Computed values

wolframite-type gallium tantalate (P2/c, No. 13), (001) in-plane biaxial strain of -1.2%
functional: GLLB-SC
computed VBM–CBM gap: 6.04 eV
experiment: unstrained GaTaO4 (P2/c): band gap = 4.61 eV (powder, diffuse reflectance)

Rb2K2Sr3CaSb4 (Fmm2, No. 42)
functional: PBEsol
remark: doubtful
average electronic part of the relative permittivity: 6.255
n_avg (long-wavelength limit, mean over directions): 2.501

IrO2 (P42/mnm)
functional: vdW-DF-cx
min. optical phonon freq. at Γ (imag. as negative): 156.2 cm⁻¹

Sr2AlNbO6 (strontium aluminum niobate) (I4/m, No. 87)
functional: HSE06
remark: doubtful: it includes the strain energy of another functional's geometry
enthalpy of formation: -3.15 eV/atom

NbN (niobium nitride) (R3m, No. 160)
functional: r2SCAN
D_calc: 8.218 g cm⁻³
mean nearest-neighbour (NN) spacing: 2.208 Å
lattice parameter along the a axis: 2.967 Å
lattice parameter c: 17.01 Å
mean distance d_avg of the 6 nearest atoms from the Nb site: 2.223 Å
experiment: NbN (δ, cubic, B1 (rock-salt), Fm-3m): density = 8.47 g/cm³ (calculated from X-ray lattice constants)

ZrAu (P4/nmm)
functional: r2SCAN
elastic constant C13: 107.6 GPa
elastic constant C33: 206.9 GPa
elastic constant C44: 73.87 GPa
polycrystalline Poisson's ratio ν (Hill average): 0.308
polycrystalline longitudinal elastic wave velocity v_l: 4.261 km s⁻¹
isotropic aggregate V_S: 2.246 km s⁻¹

Sc2IrAg intermetallic (P4/mmm, No. 123)
functional: r2SCAN+D3(BJ)+SOC
volume per atom: 17.6 Å^3/atom

SiGeN2O (P1, No. 1), (001) in-plane biaxial strain of +1.5%
functional: HSE06
volume per atom: 12.5 Å^3/atom

Zn5STe4 (R3m, No. 160)
functional: HSE06
computed lowest direct band-gap energy E_dir: 1.475 eV

strontium lead titanium oxide SrPbTi2O6 (Pmm2, No. 25)
functional: PBEsol
VRH shear modulus G: 72.08 GPa
Young's modulus (Voigt–Reuss–Hill average): 180.9 GPa
polycrystalline Poisson's ratio ν (Hill average): 0.255
polycrystalline longitudinal elastic wave velocity v_l: 5.736 km s⁻¹
isotropic aggregate V_S: 3.289 km s⁻¹

Cd3Zn3S2Te4 (P3m1, No. 156), shear strain of +3.38% between the [1-100] and [0001] directions
functional: PET-OMAD-S (machine-learned potential)
total energy per atom referenced to zero strain: 1.401 meV per atom
stress in shear: 0.467 GPa

AlPd2 intermetallic (I4/mmm, No. 139)
functional: HSE06
min. optical phonon freq. at Γ (imag. as negative): 113.6 cm⁻¹

InAl3AsBi3 (R3m)
functional: PET-OMAD-S (machine-learned potential)
min. optical phonon freq. at Γ (imag. as negative): 26.37 cm⁻¹

rocksaline MgMoN2
functional: r2SCAN
volume per atom: 9.6 Å^3/atom
experiment: volume = 9.68 Å³/atom (298 K, diffraction)

CsLiMnTe2 (I-4m2), +1.6% biaxial strain in the (001) plane
functional: HSEsol
remark: not the ground state
volume per atom: 32.4 Å^3/atom

Ge3Si2 (R-3m, No. 166)
functional: PBEsol
computed VBM–CBM gap: 0.35 eV
experiment: Si0.4Ge0.6 (alloy, amorphous): optical gap = 1.41 eV (film, hydrogenated alloy)

ReMo2S3Se2Te (Cm, No. 8)
functional: rVV10
bulk modulus K: 39 GPa

WRuAg2 intermetallic (Cmcm, No. 63)
functional: PBEsol
min. optical phonon freq. at Γ (imag. as negative): -60.02 cm⁻¹

IrRhCdPb (F-43m)
functional: OFR2
volume per atom: 17.2 Å^3/atom

NbAlCo4 (F-43m)
functional: r2SCAN
remark: doubtful
VRH shear modulus G: 23.92 GPa
Young's modulus (Voigt–Reuss–Hill average): 68.84 GPa
elastic constant C11: 210.3 GPa
elastic constant C12: 177.7 GPa
elastic constant C44: 30.89 GPa
polycrystalline Poisson's ratio ν (Hill average): 0.439

CdTiSeO6 (P312, No. 149)
functional: evGW0@PBEsol
computed lowest direct band-gap energy E_dir: 4.148 eV

NaCdPO4 (I-4), -3% biaxial strain in the (100) plane
functional: DD-RSH-CAM
computed VBM–CBM gap: 7.82 eV

BiSbSe3 (P21/m)
functional: LDA
enthalpy of formation: -0.22 eV/atom

silver magnesium aluminum selenide AgMg2AlSe4 (I-42m, No. 121)
functional: PET-OMAD-S (machine-learned potential)
elastic constant C44: 20.31 GPa
polycrystalline Poisson's ratio ν (Hill average): 0.359
polycrystalline longitudinal elastic wave velocity v_l: 4.203 km s⁻¹
isotropic aggregate V_S: 1.969 km s⁻¹
Debye temperature from elastic constants: 225.4 K

MnRu2Sn (Fm-3m)
functional: r2SCAN
remark: not the ground state
D_calc: 10.46 g cm⁻³
mean nearest-neighbour (NN) spacing: 2.686 Å
lattice parameter along the a axis: 6.203 Å
mean distance d_avg of the 8 nearest atoms from the Sn site: 2.686 Å
experiment: a = 6.217 Å (L21, 298 K)

CaAg3Ga2 intermetallic (Cmmm, No. 65), (001) in-plane biaxial strain of +1%
functional: r2SCAN
volume per atom: 19.7 Å^3/atom

Ba2Mn3As2O2 (I-4m2, No. 119)
functional: vdW-DF
magnetization M: 0.50 μB/atom

CaTlSbBr2Cl4 (C2, No. 5), uniaxial [001] strain of -1.5%
functional: r2SCAN
lattice parameter along the a axis: 7.231 Å
b-axis length: 12.32 Å
lattice parameter c: 6.846 Å
D_calc: 3.639 g cm⁻³
mean nearest-neighbour (NN) spacing: 2.768 Å
minimum first-shell distance around Sb: 2.663 Å

TiRu2RhAl2 intermetallic (Cmmm, No. 65)
functional: PET-OMat-S (machine-learned potential)
VRH shear modulus G: 102.7 GPa
Young's modulus (Voigt–Reuss–Hill average): 263.4 GPa
polycrystalline Poisson's ratio ν (Hill average): 0.282
polycrystalline longitudinal elastic wave velocity v_l: 6.467 km s⁻¹
isotropic aggregate V_S: 3.563 km s⁻¹
Debye temperature from elastic constants: 491.5 K

Y2ZrScSn4 (Cm)
functional: PBEsol
bulk modulus K: 81 GPa

Ti5Pb intermetallic (Cmmm, No. 65)
functional: PBEsol+DMFT
max. long-lived d moment (PM state): 0.570 μ_B
largest unscreened (instantaneous) d-shell local moment: 1.739 μ_B
QP mass enhancement: 1.342

L12-ordered CrPt3, (001) in-plane biaxial strain of -0.75%
functional: r2SCAN+SOC
computed VBM–CBM gap: 0.00 eV